Formula, Space group, Case, Theory, Remark, Result, experimental value
Rb₂ThAu₂Te₄, C2/m, lattice parameters set to K₂ThAu₂Te₄ values, r2SCAN50, -, computed lowest direct band-gap energy E_dir 3.215 eV, -
LiCd₂AlSe₄, I4̄, at 4 GPa, HSE, -, computed bandgap energy 2.91 eV, -
Cu₂SnSb, R3̄m, -, r²SCAN, doubtful: it relaxed to a cell whose proportions differ from the given one's by over 8%, "density of electronic states g(E) within roughly 0.2 eV on either side of the Fermi level 0.436 states/eV per atom; average vF 9.950 10⁵ m/s; isotropically averaged Drude plasma energy 8.701 eV; ωp (basal plane) 8.827 eV; bare c-axis plasma frequency ωp,c 8.443 eV; ρ × λ (directional average) 7.691 10⁻¹⁶ Ω m²", -
Cu₂CdSiSe₄, I4̄2m, -, PET-OMat-S+D3(BJ) (machine-learned potential), -, mean atomic volume 22.1 Å³/atom, -
Sn4Se5, I4/m, on the lattice of Sn4S5, r²SCAN, without LO-TO splitting, highest optical phonon frequency at Γ 168 cm-1, -
ScSnIO₆, P312, +2.4% isotropic strain within the (0001) plane, r²SCAN, without LO-TO splitting, highest optical phonon frequency at Γ 633 cm-1, -
CdHg₃ZnS₅, R3m, at 0.5 GPa, Stillinger-Weber (force field), without LO-TO splitting, highest optical phonon frequency at Γ 449 cm-1, -
GdOBr (gadolinium oxybromide), P4/nmm, -, TASK, -, magnetic moment per atom 2.33 μB/atom, -
Ti2MoPd, Fm-3m, -, r²SCAN, -, bulk modulus 185 GPa, -
Ca₃WO₆ (tricalcium tungstate), C2/m, -, OFR2, -, formation energy -2.86 eV/atom, "Ca3WO6 (P21/c): formation enthalpy -2930 kJ/mol (298 K, thermochemical tables)"
TiZrCu, I4mm, -, r2SCAN-L, -, computed bandgap energy 0.00 eV, -
ScTiNbAu, P4mm, -, rSCAN, -, density of electronic states g(E) within roughly 0.2 eV on either side of the Fermi level 1.122 states/eV per atom, -